| compound | space group | case | experiment | theory | remark | result |
|---|---|---|---|---|---|---|
| ordered Cd0.5Hg0.5Te | Pmc21 | uniaxial strain ∥ [100]: +2.4% | - | Stillinger-Weber (force field) | - | volume per atom 34.1 Å^3/atom |
| BaSrTi2O6 (BST 50/50) | R3m | - | - | r2SCAN+D3(BJ)-ATM | without LO-TO splitting | maximum zone-center phonon frequency (no LO-TO splitting) 811 cm⁻¹ |
| Al1 Ga1 In1 N5 Sc2 | Cm | biaxially strained by +3% in the (001) plane | - | GGA-PBE | - | cell parameter a 10.59 Å; unit-cell parameter b 3.206 Å; lattice parameter c 7.703 Å; ρ 5.421 g/cm^3; mean nearest-neighbor separation 2.119 Å; minimum distance from Ga to its nearest neighbors 2.024 Å |
| lead zirconium tin oxide Pb2ZrSnO6 | Cm | - | - | vdW-DF2 | - | volume per atom 15.8 Å^3/atom |
| Co1 Eu3 Ge1 Si2 | C2/m | - | - | PBE+U | - | magnetic moment per atom 3.06 μB per atom |
| copper tin oxide CuSnO2 | P4mm | - | - | rev-vdW-DF2 | - | volume per atom 16.1 Å^3/atom |
| yttrium scandium indium nitride YSc2In2N5 | Imm2 | uniaxial strain ∥ [100]: +0.5% | - | GGA-PBE | - | calculated band gap 1.01 eV |
| WMoO6 | P4cc | -2.4% biaxial strain in the (001) plane | - | GGA-PBEsol | - | half-trace of the in-plane stress tensor (compression negative) -4.457 GPa |
| Lu2CoIn3 intermetallic | P63/mmc | magnetic ordering: ferromagnetic | - | DFT-LDA | - | magnetic moment per atom 0.00 μB per atom |
| wurtzite boron nitride | - | - | bulk modulus 400 GPa (wurtzite, 300 K) | DFT-LDA | - | B0 406 GPa |
| CdZn3S2Te2 | Cmm2 | - | - | GGA-PBEsol | - | calculated band gap 0.65 eV |
| dysprosium cerium iron silicide DyCeFe2Si2 | P4mm | biaxially strained by +0.5% in the (001) plane | - | GGA-PBEsol | - | magnetic moment per atom 0.80 μB per atom |
| Ge1 Se1 Sn1 Te1 | P4/mmm | - | - | r²SCAN | - | calculated band gap 0.00 eV |
| ilmenite-type zinc metatitanate | - | ε = +2.4% along [11-20], all other strain components zero | - | PET-MAD-S 1.6 (machine-learned potential) | - | total energy per atom referenced to zero strain 5.905 meV/atom; uniaxial stress (+ tensile, − compressive) 7.500 GPa |
| Cu1 O1 Pb1 S1 | Pmmm | - | - | GGA-PBEsol | - | density of electronic states g(E) within roughly 0.2 eV on either side of the Fermi level 0.393 states/eV per atom; mean Fermi velocity ⟨vF⟩ 4.993 10⁵ m/s |
| zinc gallium indium oxide Zn2GaIn3O8 | R-3m | biaxially strained by +2.4% in the (0001) plane | - | DFT-LDA | - | calculated band gap 1.12 eV |
| BeTi intermetallic | Pm-3m | - | - | PET-OMat-S (machine-learned potential) | - | volume per atom 12.6 Å^3/atom |
| TaAgCo2 intermetallic | P4/mmm | - | - | SevenNet-0 (machine-learned potential) | - | polycrystalline shear modulus in the Voigt-Reuss-Hill approximation 42.37 GPa; polycrystalline Young's modulus (Hill) 117.3 GPa; single-crystal elastic constant C11 216.5 GPa; single-crystal elastic constant C12 116.0 GPa; single-crystal elastic constant C13 165.6 GPa; single-crystal elastic constant C33 228.6 GPa |
| HfWC | Pnma | - | - | MACE-MPA-0 (machine-learned potential) | - | lowest optical-branch frequency at the BZ center (negative for an imaginary mode) 48.46 cm⁻¹ |
| CaPb2 intermetallic | P63/mmc | biaxially strained by -1% in the (0001) plane | - | r2SCAN+SOC | - | calculated band gap 0.00 eV |
| YHfRu2 | P4/mmm | - | - | GGA-PBE | - | volume per atom 18.3 Å^3/atom |
| Nb3W3PtAl intermetallic | R3 | - | - | SevenNet-l3i5 (machine-learned potential) | - | heat of formation -0.22 eV/atom |
| pyrophanite (manganese(II) titanate) | - | - | volume 10.89 Å³/atom (diffraction) | PET-OMat-S (machine-learned potential) | - | volume per atom 11.3 Å^3/atom |
| Sc3FeSi3 | Pnma | - | - | GGA-PBE | - | volume per atom 16.6 Å^3/atom |